With PET-OMat-S (machine-learned potential), we obtain for hcp Rh (P63/mmc) (at 1.5 GPa) an average volume per atom of 14 Å³/atom. In experiments on Rh (Fm-3m) at ambient pressure, the volume is 13.75 Å³/atom (diffraction). With RPBE, we obtain for Au2ZnSnS4 (I-4) a calculated band gap of 0.0 eV. Calculations on ZrTaAlC (P63mc) with r²SCAN+rVV10 (remark: doubtful: it includes the strain energy of another functional's geometry) yield a total energy with respect to the P-3m1-ordered phase of -43.58 meV/atom. With AM05, we obtain for rock-salt SnTe (Fm-3m) a B0 of 46 GPa. Experimentally, it has a bulk modulus of 42 GPa (rock-salt). With PBE, we obtain for TaNbCo4 (P-3m1) (-2% biaxial strain in the (0001) plane) (remark: doubtful) a ΔE vs. the undeformed cell of 13.24 meV/atom. Calculations on beta-FeP4 (C2/c) (-4.5% biaxial strain in the (001) plane, other dimensions held) with PBEsol yield an orientationally averaged effective hole mass (harmonic average) of 0.701 m_e, a ΔE vs. the undeformed cell of 89.22 meV/atom and an average of the two in-plane principal stresses (tension taken as positive) of -24.83 GPa. Calculations on lanthanum lutetium oxide (P3m1) (+0.8% biaxial strain in the (0001) plane) with PBEsol (remark: without LO-TO splitting) yield a maximum zone-center phonon frequency (no LO-TO splitting) of 529 cm⁻¹. Calculations on Pt6GaPb (P4/mmm) (+1.5% biaxial strain in the (100) plane) with PBE yield an electronic density of states near the Fermi level (within about 0.2 eV) of 0.540 states/eV per atom, a ΔE vs. the undeformed cell of 3.832 meV/atom and an average of the two in-plane principal stresses (tension taken as positive) of 2.318 GPa.